formula & symmetry & case & method & remark & result & experiment \\
\hline
orthorhombic ZrPt5 & Cmmm & - & MS-B86bl & - & average DOS within approximately ±0.2 eV of the Fermi level 0.773 states/eV per atom & - \\
monoclinic MgMn5SSe5 & Cm & with the lattice vectors of Ca5MgSSe5 & N12 & - & maximum local spin moment 4.270 μB & - \\
trigonal Ba3HfZrTiO9 & P3m1 & - & HSE06 hybrid DFT & - & frequency of the lowest Γ-point optical mode (negative values denote imaginary frequencies) 85.31 1/cm & - \\
orthorhombic Bi2OSe2 & Cmc21 & - & r2SCAN+D3(BJ)-ATM & doubtful: it includes the strain energy of another functional's geometry & enthalpy of formation -0.7 eV per atom & - \\
tetragonal titanium tritelluride & P4/mmm & - & r2SCAN meta-GGA & - & enthalpy of formation -0.2 eV per atom & - \\
rhombohedral MgSnCl6 & R-3 & - & r2SCAN+D3(BJ) & - & hole effective mass mh* harmonically averaged over directions 1.065 mₑ & - \\
MgHg4Se4Te & I-4m2 & - & vdW-DF2 & - & calculated band gap 0.0 eV & - \\
monoclinic Ta9Sn2Pb & C2/m & under biaxial strain of -3.6% in the (100) plane & HSE06 hybrid DFT & - & mean atomic volume 18 Å^3/atom & - \\
AlPS3Se & P1 & - & vdW-DF3-opt2 & - & mean atomic volume 23 Å^3/atom & - \\
orthorhombic La6Cu3Ni & Amm2 & -0.5% [010] uniaxial strain & DFT (PBEsol) & - & average DOS within approximately ±0.2 eV of the Fermi level 1.087 states/eV per atom; elastic strain energy 0.110 meV per atom; uniaxial stress (tension positive) -0.270 GPa & - \\
rhombohedral Si3SnO6 & R-3m & - & r2SCAN meta-GGA & - & frequency of the lowest Γ-point optical mode (negative values denote imaginary frequencies) 128.5 1/cm & - \\
tetragonal ScAu4 & I4/m & +1.6% [110] uniaxial strain & r2SCAN meta-GGA & - & frequency of the lowest Γ-point optical mode (negative values denote imaginary frequencies) 69.63 1/cm & - \\
tetragonal Rb4SSe & P4/mmm & - & DFT (PBEsol) & - & frequency of the lowest Γ-point optical mode (negative values denote imaginary frequencies) 48.03 1/cm; average high-frequency dielectric constant 3.341; polarization-averaged long-wavelength refractive index 1.828; signed birefringence (nε − nω) 0.001 & - \\
monoclinic NaSr2AcTe2Se2 & P2/m & - & r2SCAN meta-GGA & - & enthalpy of formation -2.0 eV per atom & - \\
Ti4NiGaC2 & P-6m2 & - & HSE06 hybrid DFT & - & calculated band gap 0.0 eV & - \\
cubic BeCd3S4 & P-43m & - & PET-OMat-S (machine-learned potential) & - & isotropic average of the lattice thermal conductivity tensor at 300 K 6.948 W m⁻¹ K⁻¹; isotropic average of the lattice thermal conductivity tensor at 300 K in the absence of isotopic disorder 7.177 W m⁻¹ K⁻¹ & - \\
rhombohedral ScAlN2 & R-3m & under biaxial strain of +2% in the (0001) plane & MACE-MPA-0 (machine-learned potential) & - & mean atomic volume 10 Å^3/atom & - \\
monoclinic In2Al2N3As & Pm & - & HSE06 hybrid DFT & - & mean atomic volume 15 Å^3/atom & - \\
orthorhombic SrO3 & Aea2 & - & DFT (PBEsol) & - & frequency of the lowest Γ-point optical mode (negative values denote imaginary frequencies) 58.28 1/cm; average high-frequency dielectric constant 3.103; polarization-averaged long-wavelength refractive index 1.762 & - \\
K2ZnO2 & Ibam & - & SevenNet-0 (machine-learned potential) & - & mean atomic volume 18 Å^3/atom & - \\
cubic SiPt & Pm-3m & - & rev-vdW-DF2 & - & mean atomic volume 15 Å^3/atom & SiPt (Pnma): volume 14.79 Å³/atom (diffraction) \\
orthorhombic Pd5Ag3 & Cmmm & -0.8% [010] uniaxial strain & EAM (force field) & without LO-TO splitting & top zone-centre optical mode 202 1/cm & - \\
monoclinic BaSr2CaSe4 & P2/m & - & rev-vdW-DF2 & without LO-TO splitting & top zone-centre optical mode 190 1/cm & - \\
hexagonal BaZnGe & P63/mmc & under biaxial strain of +1.6% in the (0001) plane & HSE06 hybrid DFT & - & calculated band gap 0.0 eV & - \\
PbZn3Se3Te & Pmm2 & - & HSE06 hybrid DFT & without LO-TO splitting & top zone-centre optical mode 212 1/cm & - \\
monoclinic Sr2Tl3GaP4 & Cm & - & PET-MAD-S 1.6 (machine-learned potential) & - & Voigt–Reuss–Hill shear modulus 32.47 GPa; isotropic Young's modulus in the Voigt–Reuss–Hill (VRH) scheme 80.30 GPa; maximum phonon frequency at Γ (simulation cell) 291.3 1/cm; E_mix (ref. SrGa2P2 and SrTl2P2, both R-3m) 5.884 meV per atom; Hill-averaged Poisson ratio 0.237; aggregate compressional wave velocity VP 3.912 km s⁻¹ & - \\
monoclinic RbKSb2S4 & C2 & - & r2SCAN+SOC & - & electron effective mass 0.64 mₑ & - \\
rhombohedral PbCaS2 & R-3m & - & r2SCAN meta-GGA & - & mean atomic volume 25 Å^3/atom & - \\
monoclinic Mg2Hg2S2SeTe & Cm & - & PBEsol+D3(BJ) & - & mean atomic volume 27 Å^3/atom & - \\
monoclinic YAgS2 & C2/m & - & r2SCAN meta-GGA & - & mean atomic volume 23 Å^3/atom & - \\
cubic Ag3BiSe4 & P-43m & - & DFT (PBEsol) & without LO-TO splitting & top zone-centre optical mode 174 1/cm & - \\
Cd5S2SeTe2 & R3m & - & r2SCAN meta-GGA & - & electron effective mass 0.10 mₑ & - \\